Computed values

## RuMnO4 (Pmmm)
r2SCAN results
magnetic moment: 0.02 μB per atom

## cubic antiperovskite Ni3ZnN, lattice parameters set to Ni3ZnC values
PBE results
magnetic moment: 0.00 μB per atom

## CrGeTe3, sheet
HSEsol results
magnetic moment: 0.60 μB per atom

## Ba4AlFeNb2O12 (Amm2), +4.5% strain along the [010] axis, no transverse cell relaxation
PBE results
magnetic moment: 0.25 μB per atom

## Rb3PtVO4 (Cmcm)
r2SCAN results
magnetic moment: 0.00 μB per atom

## RuCoPtAg (Pmmm), at 3 GPa
PBEsol results
magnetic moment: 0.79 μB per atom

## TiVO4, free-standing 2D crystal, +1.5% in-plane uniaxial strain perpendicular to the shortest lattice vector, other dimensions fixed
PBEsol results
magnetic moment: 0.17 μB per atom

## SrCaFeBiO6 (F-43m), lattice parameters set to BaCaFeBiO6 values
PBE results
magnetic moment: 0.29 μB per atom

## CuZn3O4 (C2/m)
PBE results
magnetic moment: 0.12 μB per atom

## MoFeIr2B2 (Pmn2_1)
RPBE results
magnetic moment: 0.34 μB per atom

## FeAg (R-3m)
LDA results
magnetic moment: 1.38 μB per atom

## spinel ZnCr2S4 (Fd-3m), spins alternating (001) planes
TASK results
magnetic moment: 0.00 μB per atom
measured: ZnCr2S4 (Fd-3m): saturation moment per atom = 0.8571 μB (single crystal, in a saturating field, 1.5 K, pulsed-field magnetisation)

## TaMoIn6 (P4/mmm), (100)-plane biaxial strain: +1.5%, cell clamped out of plane
PBE results
magnetic moment: 0.13 μB per atom

## BaMn2Bi2 (I4/mmm)
LDA results
magnetic moment: 0.00 μB per atom

## RhPt3O8 (P2/m)
PBE results
magnetic moment: 0.07 μB per atom

## MnFeCoNi (Pmm2), (001)-plane biaxial strain: +1.6%, cell clamped out of plane
PBEsol results
magnetic moment: 0.94 μB per atom
measured: unstrained MnFeCoNi (fcc, Fm-3m): saturation moment per atom = 0.19 μB (as-cast, not at 0 K)

## FeCoP2O8 (P2_1/m)
PBE+U results
magnetic moment: 0.08 μB per atom

## CoNi3SiV3 (Pm)
LDA results
magnetic moment: 0.15 μB per atom

## Sr2ZrRuO6 (I4/m), +1.6% uniaxial strain along [001]
optB88-vdW results
magnetic moment: 0.20 μB per atom

## MnB2 (P6/mmm), (11-20)-plane biaxial strain: -3.6%, cell clamped out of plane
PBE results
remark: not the ground state
magnetic moment: 0.55 μB per atom
measured: unstrained MnB2 (AlB2 type, P6/mmm): saturation moment per atom = 0.0833 μB (bulk magnetic measurements)

## L10 NiPt (P4/mmm), ferromagnetic order
PBEsol results
magnetic moment: 0.51 μB per atom
measured: Ni0.5Pt0.5 (alloy, Fm-3m): saturation moment per atom = 0.22 μB (average moment per atom)

## FeB2N3 (R32)
rev-vdW-DF2 results
magnetic moment: 0.17 μB per atom

## HgV2P4O14 (P-1), (010)-plane biaxial strain: -3%, cell clamped out of plane
mBJ results
magnetic moment: 0.19 μB per atom

## V3ReS4Se4 (P3m1), P = 4 GPa
r²SCAN+rVV10 results
magnetic moment: 0.24 μB per atom